Calculated properties

DFT (PBEsol) predicts that CuCo$_{3}$ (Pmmn) has a volume per atom of 10.6 Å³ per atom.
DFT (PBEsol) gives Al$_{4}$Ti$_{3}$ (I4/mmm) a volume per atom of 16.0 Å³ per atom.
r2SCAN meta-GGA predicts that GaFeMnV (P-43m) (remark: doubtful: the run may have ended in a false, metastable or unconverged electronic or spin state) has a volume per atom of 13.4 Å³ per atom.
r2SCAN meta-GGA gives SnCu$_{3}$ (P6$_{3}$/mmc) a volume per atom of 14.1 Å³ per atom. Experiment gives SnCu3 (Cmcm) a volume of 14.29 Å³/atom (293 K, diffraction).
SevenNet-l3i5+D3(BJ) (machine-learned potential) gives C$_{2}$H$_{6}$Cd (P2$_{1}$/c) a volume per atom of 10.8 Å³ per atom. When C2H6Cd (P21/c) is measured, the volume is 11.16 Å³/atom (150 K, diffraction).
r2SCAN meta-GGA gives AlLuH$_{6}$ (R-3m) a volume per atom of 8.0 Å³ per atom.
DFT (PBEsol) gives SiSn (Cm) (-1.5% biaxial strain in the (001) plane) a volume per atom of 28.5 Å³ per atom.
HSE06 hybrid DFT predicts that ordered AlP$_{0.2}$As$_{0.6}$Sb$_{0.2}$ (C222) (ordering with C2 symmetry, 40% of pairs unlike) has a volume per atom of 23.6 Å³ per atom.